1. MgZn$_{4}$O$_{5}$ in R3m, pressurized to 10 GPa: GGA-PBE volume per atom 11.6 A^3/atom
2. Cd$_{4}$ZnSe$_{5}$ in I$\bar{4}$m2: rSCAN calculated band gap 1.07 eV
3. Ba$_{3}$GeS$_{4}$ in Pm$\bar{3}$m: MACE-MPA-0 (machine-learned potential) (remark: without LO-TO splitting) highest phonon wavenumber at q = 0 (without LO–TO splitting) 188 cm-1
4. cubic HgTe in F$\bar{4}$3m: MACE-MPA-0+D3(BJ) (machine-learned potential) volume per atom 35.4 A^3/atom [experiment: volume = 33.70 Å³/atom (diffraction)]
5. HfFe5Sn2Ge2 in Cm, +3% biaxial strain in the (100) plane, other dimensions held: GGA-PBE near-Fermi-level density of states (DOS, window half-width ≈ 0.2 eV) 0.789 states/eV per atom, spin polarization near the Fermi level -30.14 %, largest atomic spin magnetic moment 2.533 Bohr magnetons, energy relative to the unstrained structure 22.25 meV atom⁻¹, mean in-plane stress σ$_{∥}$ (positive = tensile) 6.421 GPa
6. Ag$_{6}$TeSe$_{5}$ in P3m1, -4.5% (0001) biaxial strain, out-of-plane dimension fixed: GGA-PBE near-Fermi-level density of states (DOS, window half-width ≈ 0.4 eV) 0.338 states/eV per atom, energy relative to the unstrained structure 33.16 meV atom⁻¹, mean in-plane stress σ$_{∥}$ (positive = tensile) -4.864 GPa
7. B5N3As2 in Imm2: PET-OMat-S (machine-learned potential) compression modulus 197 GPa
8. SnPbSeTe in Pmn2$_{1}$: rev-vdW-DF2 (remark: doubtful: the k-points may have missed a band edge, or a crossing of bands) conduction-band effective mass 0.17 m0
9. CaMg4Sc in P-6m2: MACE-MPA-0 (machine-learned potential) minimum optical phonon frequency ω$_{min}$ at the Γ point (imaginary modes negative) 81.14 cm-1
10. 2H-AlN, +2% uniaxial strain parallel to [11$\bar{2}$0]: GGA-PBE energy relative to the unstrained structure 4.016 meV atom⁻¹, uniaxial tensile stress (negative in compression) 6.075 GPa
11. Hg$_{3}$ZnSe$_{2}$TeS in Pm, under biaxial strain of +1% in the (001) plane: GGA-PBEsol volume per atom 28.0 A^3/atom
12. Ti$_{3}$VO$_{8}$ in Cm, +1% (001) biaxial strain, out-of-plane dimension fixed: GGA-PBE largest atomic spin magnetic moment 0.703 Bohr magnetons, energy relative to the unstrained structure 2.547 meV atom⁻¹, mean in-plane stress σ$_{∥}$ (positive = tensile) 3.543 GPa
13. Pb4SSe2Te in Pm: rev-vdW-DF2 volume per atom 30.4 A^3/atom
14. NaLi$_{5}$Bi$_{2}$ in P3m1: GGA-PBEsol θ$_{D}$ from elastic constants 237.3 K
15. Rb$_{2}$NiTe$_{2}$ in Immm, +2% uniaxial strain parallel to [010]: AM05 volume per atom 33.9 A^3/atom
16. B2 TlCl: GGA-PBE S-wave velocity of the polycrystalline material 1.091 km/s, θ$_{D}$ from elastic constants 118.0 K [experiment: transverse speed of sound = 1.159 km/s (CsCl type, 298 K, Hill average from single-crystal constants, ultrasonic pulse), Debye temperature = 125 K (from elastic constants)]
17. ZrTi$_{2}$VSi$_{4}$ in Pmmm, [100]–[010] shear strain: +4.5%: GGA-PBE near-Fermi-level density of states (DOS, window half-width ≈ 0.2 eV) 0.574 states/eV per atom
18. La2ScFeO6 in P4/mmm, at 9 GPa: LDA total magnetic moment per atom 0.21 μB per atom
19. PdCu$_{5}$ in C2/m, under biaxial strain of +0.8% in the (010) plane: GGA-PBE unit-cell parameter a 13.49 Å, cell length b 2.662 Å, lattice constant c 4.513 Å, ρ$_{calc}$ 9.153 g/cm^3, nearest-neighbor distance averaged over all atoms 2.581 Å, minimum distance from Pd to its nearest neighbors 2.620 Å
20. Pt$_{6}$TiSi$_{2}$ in P$\bar{6}$: r²SCAN volume per atom 15.0 A^3/atom
21. HfSnS$_{2}$Se$_{2}$ in P3m1: GGA-PBEsol harmonic mean of the directional hole effective masses 0.364 m0
22. MgHg$_{3}$Ge$_{2}$Se$_{8}$ in C2: r²SCAN conduction-band effective mass 0.11 m0
23. HfMoCN in P3m1: MACE-MPA-0 (machine-learned potential) (remark: without LO-TO splitting) highest phonon wavenumber at q = 0 (without LO–TO splitting) 484 cm-1
24. MoW3S6Se2 in Cm: PET-OMAD-S+D3(BJ) (machine-learned potential) compression modulus 80 GPa